Calculated properties

Formula; Symmetry; Case; Functional; Remark; Result; measured
PtPd3Ni4; I4/mmm; +1.5% biaxial strain in the (001) plane; TM; -; magnetic moment 0.6 μB/atom; -
Fe2Ga4NiY; R-3m, #166; -; r²SCAN; doubtful: two programs disagree under PBEsol; magnetic moment 0.6 μB/atom; -
MgNOSc; Pbcm, #57; -; OFR2; -; V/N 12 Å3/atom; -
Ni3Sb; I4/mmm, #139; -; RPA@PBEsol; doubtful: it includes the strain energy of another functional's geometry; E_f -0.2 eV per atom; Ni3Sb (δ, Pmmn): formation enthalpy -75.3 kJ/mol
HfPdNiAl; F-43m; -; RPA@r2SCAN; -; E_f -0.7 eV per atom; -
PbTa3; I-42m, #121; -4.5% biaxial strain in the (110) plane; HSE06; -; calculated electronic band gap 0.0 eV; unstrained PbTa3 (Pm-3n): band gap 0 eV (a metal, no gap)
WInO4; Cmmm; -1% uniaxial strain along [010]; PBEsol; -; V/N 12 Å3/atom; -
Al3As7GaIn3; R3m, #160; -; PET-OMAD-S+D3(BJ) (machine-learned potential); -; bulk modulus B_0 65 GPa; -
Sc4TiCd5; P4/mmm; +0.5% biaxial strain in the (110) plane; r²SCAN; -; magnetic moment 0.2 μB/atom; -
Mo2Si10TaV2; I4/mmm, #139; -; PBEsol; -; E_f -0.5 eV per atom; -
1T-SiTe2; -; -; HSE06; -; calculated electronic band gap 0.0 eV; -
ZrTiVTe6; Cm; -; LDA; not the ground state; calculated electronic band gap 0.0 eV; -
InNTi2; P6_3/mmc, #194; -1.6% uniaxial strain along [1-100]; v2-sregTM; -; density of states within about 0.2 eV of the Fermi energy 0.512 states/eV per atom; -
La5P4Sb; C2/m; -; vdW-DF-cx; doubtful: the average over energy may be far from the value at the Fermi level itself, and can even change the other way; density of states within about 0.2 eV of the Fermi energy 0.165 states/eV per atom; -
Ca5Pt4; C2/m; -; SevenNet-0 (machine-learned potential); without LO-TO splitting; top zone-centre optical mode 237 cm⁻¹; -
Ge2Li2Se3; C2/m, #12; -; PET-MAD-S 1.6 (machine-learned potential); without LO-TO splitting; top zone-centre optical mode 398 cm⁻¹; -
trigonal Se; -; +1.5% shear strain between [11-20] and [0001]; HSE06+D3; -; "calculated lowest direct band-gap energy E_dir 2.394 eV; m_h* (harmonic average over directions) 0.502 m0; median of the optical transition energies 4.973 eV; E_strained − E_unstrained 0.245 meV/atom; σ_shear 0.215 GPa"; "unstrained Se (P3221): smallest direct gap 1.95 eV (at an unstated temperature); unstrained Se (trigonal, P3121): hole mass 1.4 m_e (density-of-states)"
CSi7Sn4; Pm, #6; +2% biaxial strain in the (010) plane; PET-OMAD-S (machine-learned potential); -; "E_strained − E_unstrained 7.249 meV/atom; mean in-plane stress (negative in compression) 2.608 GPa"; -
SnZr2Se3Te3; P3m1; -; r2SCAN+rVV10; -; calculated electronic band gap 0.0 eV; -
CoFe2; I4/mmm, #139; -; MACE-MPA-0 (machine-learned potential); -; bulk modulus B_0 220 GPa; -
GaGeMn; P4/nmm, #129; +2% biaxial strain in the (001) plane; PBEsol; -; "density of states within about 0.2 eV of the Fermi energy 0.712 states/eV per atom; spin polarization P close to the Fermi level -60.34 %; largest single-site spin moment (m_max) 1.678 Bohr magnetons; mean in-plane stress (negative in compression) 4.800 GPa"; unstrained GaGeMn (Cu2Sb type, P4/nmm): ordered moment 1.66 μB (for Mn, M(I) site)
gupeiite (Fe3Si); -; spins alternating (110) planes; PBEsol+SOC; -; magnetic moment 0.0 μB/atom; Fe3Si (D0_3, Fm-3m): saturation moment per atom 1.27 μB (6.5 K, bulk, prepared at 800 C)
CdSSeZn; P6_3mc, #186; -; WC; doubtful: it includes the strain energy of another functional's geometry; E_f -0.7 eV per atom; -
Hg2ZnSeTe2; P3m1; at 2 GPa; r²SCAN; doubtful; extinction coefficient k at 589 nm 0.933; -